{"compound": "CoPt₃Ni₂Cu₆", "space_group": "Pmm2, orthorhombic", "method": "EAM (force field)", "remark": "without LO-TO splitting", "top zone-centre optical mode [cm⁻¹]": 286}
{"compound": "BaSrSn₂Se₆", "space_group": "Imm2, orthorhombic", "method": "MACE-MPA-0 (machine-learned potential)", "remark": "without LO-TO splitting", "top zone-centre optical mode [cm⁻¹]": 157}
{"compound": "RbInZr2O6", "space_group": "I-42m", "method": "PBE", "remark": "without LO-TO splitting", "top zone-centre optical mode [cm⁻¹]": 749}
{"compound": "hcp Cu", "space_group": "P63/mmc", "method": "PBE", "remark": "without LO-TO splitting", "top zone-centre optical mode [cm⁻¹]": 235}
{"compound": "Sr₃HfTi₂O₉", "space_group": "P-3m1, trigonal", "system": "-3% biaxial strain in the (0001) plane", "method": "PBEsol", "remark": "without LO-TO splitting", "top zone-centre optical mode [cm⁻¹]": 905}
{"compound": "ordered Si₀.₅Ge₀.₅", "space_group": "R3m, rhombohedral", "method": "PBEsol", "remark": "without LO-TO splitting", "top zone-centre optical mode [cm⁻¹]": 475, "expt.": "Si0.5Ge0.5 (diamond-type random alloy, Fd-3m): highest zone-centre phonon = 490 cm⁻¹ (film, 300 K, Raman scattering)"}
{"compound": "Al₃PAs₂", "space_group": "I-4m2, tetragonal", "method": "optB88-vdW", "remark": "without LO-TO splitting", "top zone-centre optical mode [cm⁻¹]": 423}
{"compound": "Sn₂PbSi₅", "space_group": "P-42m, tetragonal", "method": "LDA", "remark": "without LO-TO splitting", "top zone-centre optical mode [cm⁻¹]": 433}
{"compound": "tetragonal zirconium dioxide", "system": "-2.4% uniaxial strain along [001]", "method": "RPBE", "remark": "without LO-TO splitting", "top zone-centre optical mode [cm⁻¹]": 626, "expt.": "unstrained ZrO2 (tetragonal, P42/nmc): highest zone-centre phonon = 648 cm⁻¹ (powder, Raman spectroscopy)"}
{"compound": "YGa2Al3N6", "space_group": "P3m1", "method": "PBE", "remark": "without LO-TO splitting", "top zone-centre optical mode [cm⁻¹]": 803}
{"compound": "ScGaAlN₃", "space_group": "I4mm, tetragonal", "method": "MACE-MPA-0 (machine-learned potential)", "remark": "without LO-TO splitting", "top zone-centre optical mode [cm⁻¹]": 620}
{"compound": "aluminium sulfide (Al₂S₃)", "space_group": "R-3c, rhombohedral", "system": "+3% biaxial strain in the (0001) plane, other dimensions held", "method": "PET-MAD-S 1.6 (machine-learned potential)", "remark": "without LO-TO splitting", "top zone-centre optical mode [cm⁻¹]": 394}
{"compound": "Mg2CdZnO4", "space_group": "P4/mmm", "system": "-1% biaxial strain in the (100) plane", "method": "MACE-MPA-0 (machine-learned potential)", "remark": "without LO-TO splitting", "top zone-centre optical mode [cm⁻¹]": 560}
{"compound": "RuSi₂", "space_group": "Fm-3m, cubic", "system": "on the lattice of CoSi2", "method": "PET-MAD-S 1.6 (machine-learned potential)", "remark": "without LO-TO splitting", "top zone-centre optical mode [cm⁻¹]": 402}
{"compound": "Sr2HfRuO6", "space_group": "I4/m", "method": "MACE-MPA-0 (machine-learned potential)", "remark": "without LO-TO splitting", "top zone-centre optical mode [cm⁻¹]": 730}
{"compound": "bismuth oxyfluoride (BiOF)", "space_group": "R-3m, rhombohedral", "system": "-2.4% biaxial strain in the (0001) plane", "method": "PBEsol", "remark": "without LO-TO splitting", "top zone-centre optical mode [cm⁻¹]": 466}
{"compound": "ordered Cd₀.₅Zn₀.₅Te", "space_group": "R3m, rhombohedral", "system": "-3.6% biaxial strain in the (0001) plane, other dimensions held", "method": "PBE", "remark": "without LO-TO splitting", "top zone-centre optical mode [cm⁻¹]": 180}
{"compound": "AuCd₄", "space_group": "Ccce, orthorhombic", "method": "revPBE+D3(BJ)", "remark": "without LO-TO splitting", "top zone-centre optical mode [cm⁻¹]": 161}
{"compound": "KNbO3", "space_group": "Amm2", "system": "+0.75% shear strain between [100] and [010]", "method": "PBEsol", "remark": "without LO-TO splitting", "top zone-centre optical mode [cm⁻¹]": 575, "expt.": "unstrained KNbO3 (orthorhombic perovskite, Amm2): highest zone-centre phonon = 602 cm⁻¹ (ceramic, 300 K, Raman scattering)"}
{"compound": "HfTeF₂", "space_group": "P4/mmm, tetragonal", "system": "-2% biaxial strain in the (001) plane", "method": "PET-MAD-S 1.6 (machine-learned potential)", "remark": "without LO-TO splitting", "top zone-centre optical mode [cm⁻¹]": 480}
{"compound": "BaK₂S₂", "space_group": "P-3m1, trigonal", "method": "PBE", "remark": "without LO-TO splitting", "top zone-centre optical mode [cm⁻¹]": 195}
{"compound": "CaSe₂", "space_group": "I4/mmm, tetragonal", "system": "+2% uniaxial strain along [001]", "method": "PBE+D3(BJ)", "remark": "without LO-TO splitting", "top zone-centre optical mode [cm⁻¹]": 249}
{"compound": "Pt2ZnSn", "space_group": "F-43m", "method": "PBEsol", "remark": "without LO-TO splitting", "top zone-centre optical mode [cm⁻¹]": 162}
{"compound": "SnGe₃Se₂Te₂", "space_group": "Pm, monoclinic", "method": "LDA", "remark": "without LO-TO splitting", "top zone-centre optical mode [cm⁻¹]": 193}